- Ga6AlP3As4 (R3m): HISS calculated band gap 2.13 eV
- Mg2ZnAs2 (P3m1), -0.75% biaxial strain in the (0001) plane: HSE12s calculated band gap 1.19 eV
- BaSrAu$_{4}$Ag$_{2}$Zn$_{4}$ (#12), at 1.5 GPa: HSE06 hybrid DFT calculated band gap 0.00 eV
- Mg-Zn-Al compound MgZn$_{2}$Al$_{3}$ (#65): HSE06 hybrid DFT calculated band gap 0.00 eV
- BaPb3Se4 (Cmmm), on the lattice of BaPb3S4: MN15 calculated band gap 2.26 eV
- Ba$_{2}$HfS$_{2}$Se$_{2}$ (#139), (001) in-plane biaxial strain of +2.4%: HSE06 hybrid DFT calculated band gap 1.42 eV
- epsilon-iron monosilicide: HSE06 hybrid DFT calculated band gap 1.47 eV [observed: band gap = 0.06 eV (B20, approximate value)]
- Ni2AgSn (Cmcm): HISS calculated band gap 0.00 eV
- AgIn$_{5}$Te$_{8}$ (silver indium telluride) (#111): DFT (PBEsol) calculated band gap 0.29 eV [observed: band gap = 1.11 eV (optical)]
- lead dioxide (PbO$_{2}$) (#12), at 12 GPa: HSE06 hybrid DFT calculated band gap 0.00 eV [observed: PbO2 (β, P42/mnm) at ambient pressure: optical gap = 1.7 eV]
- Cu$_{3}$AuF$_{8}$ (copper gold fluoride) (#12): HSE06+D3(BJ) (remark: not the ground state) calculated band gap 2.77 eV
- AuBiS$_{2}$ (gold bismuth sulfide) (#166): HISS calculated band gap 1.55 eV
- zinc oxide (ZnO) (#108), (110) in-plane biaxial strain of -3%: optB88-vdW calculated band gap 1.22 eV [observed: unstrained ZnO (P63mc): band gap = 3.35 eV (300 K)]
- Au-Pd compound AuPd$_{2}$ (#225): r2SCAN meta-GGA calculated band gap 0.00 eV
- Hf₂SnSTeSe₄ (P1): N12-SX calculated band gap 0.00 eV
- magnesium oxide (MgO) (#156), same cell size and shape as ZnO: AM05 calculated band gap 3.70 eV [observed: unstrained MgO (Fm-3m): band gap = 7.7 eV (approximate)]